| crystal | symmetry | case | functional | remark | result | lab value |
|---|---|---|---|---|---|---|
| tungsten trisulfide | Pm-3m | - | GFN1-xTB (tight binding) | - | softest optical mode frequency at q = 0 (negative if unstable) 98.32 cm⁻¹ | - |
| A15 Zr3Au | Pm-3n | +2% biaxial strain in the (110) plane | RPBE | - | average DOS within approximately ±0.2 eV of the Fermi level 1.099 states/eV per atom | - |
| La2Y2Lu2O9 | P3m1 | - | DFT-PBE | - | conduction-band effective mass 1.95 m0 | - |
| InAlSn2O6 | R3 | - | DFT-PBEsol | - | harmonic mean of the directional hole effective masses 2.227 m0 | - |
| MnCoAgSn | F-43m | +1.6% uniaxial strain along [111], other dimensions held | DFT-PBEsol | - | magnetization M 1.08 Bohr magnetons per atom | - |
| In4C2Sn | R3m | - | vdW-DF-cx | - | E_form 0.74 eV per atom | - |
| Zr2NbN3 | P-3m1 | +2% biaxial strain in the (0001) plane | DFT-PBEsol | - | volume per atom 11.6 Å3/atom | - |
| In2GaTe2Se | Immm | at 1 GPa | DFT-r2SCAN | - | average DOS within approximately ±0.2 eV of the Fermi level 0.337 states/eV per atom | - |
| InGa3As3Sb | Pmm2 | - | PET-OMat-S (machine-learned potential) | - | bulk modulus K 51 GPa | - |
| LuYAl2O6 | R32 | at 3 GPa | DFT-r2SCAN | - | harmonic mean of the directional hole effective masses 0.936 m0 | - |
| molybdenum disulfide | - | two-dimensional crystal | DFT-PBEsol | without LO-TO splitting | highest optical phonon frequency at Γ 473 cm⁻¹ | - |
| HfTiN2Cl2 | Pmm2 | - | DFT (LDA) | doubtful | harmonic mean of the directional hole effective masses 0.396 m0 | - |
| yttrium oxide | P-421c | - | HSE06@PBE | - | calculated lowest direct bandgap 5.000 eV | Y2O3 (Ia-3): band gap 5.8 eV |
| tungsten carbide | Fm-3m | - | DFT-r2SCAN | doubtful: it includes the strain energy of another functional's geometry | E − E(WC-type) 470.3 meV atom⁻¹ | - |
| rock salt zirconium nitride | Fm-3m | - | rVV10 | - | bulk modulus K 242 GPa | bulk modulus 248 GPa |
| SbAlSe2Te | R3m | - | PBE+D3(BJ) | - | volume per atom 25.3 Å3/atom | - |
| K2LiCrF6 | Fm-3m | - | PBE+U | - | maximum atom-resolved spin moment 2.900 μ_B | - |
| full-Heusler Co2FeAl | - | - | DFT-PBE | - | magnetization M 1.25 Bohr magnetons per atom | saturation moment per atom 1.38 μB (at 4.2 or 5 K) |
| antifluorite potassium hexachloroplatinate | - | - | DFT-PBEsol | - | volume per atom 25.4 Å3/atom | volume 25.69 Å³/atom (293 K, diffraction) |
| Li8HfO6 | R-3 | - | DFT-PBE | - | harmonic mean of the directional hole effective masses 1.248 m0 | - |
| Sc2YAlP4 | Pmmm | at 5 GPa | DFT-PBEsol | - | average DOS within approximately ±0.2 eV of the Fermi level 0.123 states/eV per atom | - |
| MgZnO2 | R-3m | -1% uniaxial strain along [11-20] | DFT-PBEsol | - | volume per atom 9.5 Å3/atom | - |
| D022 NbPd3 | - | +2.4% biaxial strain in the (100) plane, other dimensions held | DFT-r2SCAN | - | calculated band gap 0.00 eV | - |
| Cu6FeGeS8 | F-43m | at 20 GPa | DFT-PBEsol | - | magnetization M 0.03 Bohr magnetons per atom | - |
| BST50 | P4/mmm | at 6 GPa | DFT-PBE | - | conduction-band effective mass 0.57 m0 | - |
| Ta2Mo2O11 | R-3m | +2.25% uniaxial strain along [11-20], other dimensions held | PBE+D3(BJ) | - | ⟨dNN⟩ 1.818 angstrom; minimum distance from Ta to its nearest neighbors 1.924 angstrom; maximum first-shell Ta–neighbour separation r_max 2.062 angstrom | - |
| Tm3MnRu | P63/m | - | DFT-PBE | - | volume per atom 24.2 Å3/atom | - |
| InGaS2 | - | two-dimensional crystal, -0.5% biaxial strain in its plane | DFT-r2SCAN | - | conduction-band effective mass 0.23 m0 | - |
| InAlPAs | P3m1 | - | DFT-PBE | - | E_form -0.35 eV per atom | - |
| GeSiN2O | Cm | -1.2% uniaxial strain along [001] | PET-OMAD-S (machine-learned potential) | - | E_strained − E_unstrained 1.533 meV atom⁻¹; uniaxial stress σ (positive in tension) -3.141 GPa | - |
| Ca2Cd2SbAsI2 | Fmm2 | - | SevenNet-0 (machine-learned potential) | - | volume per atom 41.2 Å3/atom | - |
| InGa3Al2N6 | P3m1 | - | DFT-HSE06 | - | calculated band gap 2.02 eV | - |